How well do first-principles methods describe Y2Co7B3 (P6/mmm)?

Net moment
- calculated, PBE: 0.316 μB/atom
- calculated, r2SCAN: 0.472 μB/atom
- experiment: 0.11 μB (saturation moment per atom)
- experiment: 0.1767 μB (saturation moment per atom, polycrystal, 4.2 K, magnetisation to 9 T)

Lattice constant a
- calculated, PBE: 5.026 Å
- experiment: 5.045 Å (298 K)
- experiment: 5.036 Å (298 K)

Lattice constant c
- calculated, PBE: 12.73 Å
- experiment: 12.887 Å (298 K)